First-principles data

1. Pb₆SeTe₅ (C2/m), +1.2% (100) biaxial strain: GGA-PBE average electron effective mass 0.14 mₑ
2. Fe2PtPdNi4 (Pmmm), +2% biaxial strain in the (001) plane: GGA-PBEsol net magnetization 1.17 μB per atom
3. ordered W₀.₅Mo₀.₅PAs (Cm): PET-OMAD-S (machine-learned potential) (remark: without LO-TO splitting) ω_max(Γ) 428 cm-1
4. MnNi₉Pt₂ (P4/mmm): PET-OMat-S (machine-learned potential) bulk modulus 191 GPa
5. K₂O₆SbTa (P4/mmm), uniaxial [110] strain of +3%: GGA-PBEsol average volume per atom 12.8 A^3/atom
6. ordered YTa₀.₅Nb₀.₅O₄ (C2): r²SCAN lattice parameter a 7.029 Å, b-axis lattice constant 10.98 Å, length of lattice vector c 5.076 Å, crystal density 6.523 g/cm³, mean nearest-neighbour (NN) spacing 1.959 Å, β angle of the conventional unit cell 131.1 °
7. ordered Ge₀.₂₅Si₀.₇₅ (Pm): GFN1-xTB (tight binding) (remark: without LO-TO splitting) ω_max(Γ) 438 cm-1 [measured: Ge0.25Si0.75 (diamond-type random alloy, Fd-3m): highest zone-centre phonon = 502 cm⁻¹ (film, 300 K, Raman scattering)]
8. Al₃NiRu₂ (Pmmm), uniaxial [100] strain of +1.5%: r²SCAN+rVV10 average volume per atom 12.8 A^3/atom
9. SeSn, free-standing 2D crystal, biaxial in-plane strain ε = +1.2%: SevenNet-0 (machine-learned potential) (remark: without LO-TO splitting) ω_max(Γ) 153 cm-1
10. KNaFeF5 (C2/m): PBE+U net magnetization 0.00 μB per atom
11. ClINiO₈ (R3): LDA (remark: doubtful: it includes the strain energy of another functional's geometry) formation energy from the elements -0.24 eV atom⁻¹
12. thiospinel Co₂NiS₄, +0.75% (001) biaxial strain: CHGNet 0.3.0 (machine-learned potential) strain energy per atom 0.302 meV atom⁻¹, average in-plane normal stress (+ tensile, − compressive) 0.436 GPa
13. NiSb₃Sc₅ (P6₃/mcm): LAK (remark: doubtful: it includes the strain energy of another functional's geometry) formation energy from the elements -0.71 eV atom⁻¹
14. In (Im3̄m): GGA-PBE average volume per atom 27.8 A^3/atom [measured: In (I4/mmm): volume = 26.14 Å³/atom (diffraction)]
15. O₆Se₂Ti (P2₁/c), +3% biaxial (100) strain at constant perpendicular cell length: SevenNet-0 (machine-learned potential) (remark: without LO-TO splitting) ω_max(Γ) 841 cm-1
16. CrMn₃O₆ (R3): BLYP average volume per atom 10.3 A^3/atom